Calculated properties

Ga$_{4}$P$_{2}$SbAs (#8), +2.4% biaxial strain in the (001) plane | PBE0@PBE | calculated smallest direct gap: 1.412 eV
ordered Hf$_{0.25}$Zr$_{0.75}$O$_{2}$ (#25) | PET-OMat-S (machine-learned potential) | average volume per atom: 11.5 Å³ per atom
VMoW$_{2}$S$_{8}$ (#25), +1.5% biaxial strain in the (010) plane | LDA | calculated energy band gap: 0.00 eV
Al$_{8}$CuRu$_{6}$Pt (#47) | LDA | heat of formation: -0.69 eV per atom
SiGe (P-3m1), -4.5% uniaxial strain along [0001] | PET-OMat-S (machine-learned potential) | average volume per atom: 21.3 Å³ per atom
ZnCd$_{2}$CaO$_{4}$ (#6), Pm order with 62% unlike pairs | PBE | energy per atom referenced to the Pm-ordered phase with 46% unlike pairs: 2.288 meV/atom
ZnSiN$_{2}$ (zinc silicon nitride) (#156), +2.4% biaxial strain in the (0001) plane | PBEsol | calculated smallest direct gap: 0.496 eV
VSeTe (#187), -1.2% biaxial strain in the (0001) plane | rev-vdW-DF2 | net spin moment: 0.29 Bohr magnetons per atom
wurtzite CuCl (P63mc), -1% uniaxial strain along [1-100] | GFN1-xTB (tight binding) (remark: without LO-TO splitting) | highest-frequency Γ mode without LO–TO splitting: 256 cm-1; vs expt.: unstrained CuCl (F-43m): highest zone-centre phonon 173 cm⁻¹ (single crystal, 80 K, Raman)
PdPtS$_{4}$ (#14) | rev-vdW-DF2 | density: 6.078 g/cm3 | mean nearest-neighbour (NN) spacing: 2.194 Å | a: 7.730 Å | lattice parameter b: 5.470 Å | c-axis lattice parameter: 5.559 Å | conventional unit-cell parameter β: 92.54 degrees
Al$_{2}$ScLaO$_{6}$ (#44), +3% biaxial strain in the (010) plane | PBEsol | energy difference ΔE with respect to the unstrained lattice: 20.14 meV/atom | mean in-plane stress σ$_{∥}$ (positive = tensile): 10.36 GPa
Bi$_{2}$SnTe$_{4}$ (#119) | PET-OMAD-S (machine-learned potential) | average volume per atom: 33.9 Å³ per atom
ZrGeSi2O8 (P2/m) | HSE06@PBE | calculated energy band gap: 3.44 eV
MnFePtPd (Cmmm) | MACE-MPA-0 (machine-learned potential) (remark: without LO-TO splitting) | highest-frequency Γ mode without LO–TO splitting: 235 cm-1
Cr$_{4}$S$_{3}$OBr$_{4}$, ultrathin sheet, +2% biaxial strain in its plane | LDA | highest spin magnetic moment among all atomic sites: 3.224 Bohr magnetons | energy difference ΔE with respect to the unstrained lattice: 7.916 meV/atom | average in-plane stress (tensile positive): 2.427 N/m
Co$_{2}$YSi$_{2}$ (#139), on the lattice of YCo2Ge2 | r2SCAN | D(E) averaged from about 0.2 eV below to about 0.2 eV above E$_{F}$: 0.452 states/eV per atom
Al$_{4}$AsPSb$_{2}$ (#6) | PBE | average volume per atom: 25.9 Å³ per atom
In5P3As2 (Cm), -0.5% uniaxial strain along [001] | PBE | average volume per atom: 27.6 Å³ per atom
PbO (P42/mmc) | revPBE (remark: doubtful) | D(E) averaged from about 0.2 eV below to about 0.2 eV above E$_{F}$: 0.379 states/eV per atom | average Fermi velocity: 2.532 10⁵ m/s
BeMgO$_{2}$ (#156), +0.5% uniaxial strain along [1-100] | SevenNet-0 (machine-learned potential) | energy difference ΔE with respect to the unstrained lattice: 0.092 meV/atom | σ$_{uniaxial}$ (tensile > 0): 0.609 GPa
AlTiCo (#107) | MACE-MPA-0 (machine-learned potential) | lowest zone-center optical phonon frequency (negative if imaginary): 143.2 cm-1
ZrMg$_{2}$GeO$_{6}$ (#25) | PW91 (remark: doubtful) | directional harmonic mean hole mass ⟨1/m$_{h}$*⟩⁻¹: 1.450 mₑ
Nb$_{3}$ZrC$_{2}$N$_{2}$ (#164), P-3m1 order with 12% unlike pairs | LAK (remark: doubtful: it includes the strain energy of another functional's geometry) | total energy with respect to the P3m1-ordered phase: 23.18 meV/atom
NbMoCN (#160), at 9 GPa | PBE | relative volume variation: -2.987 %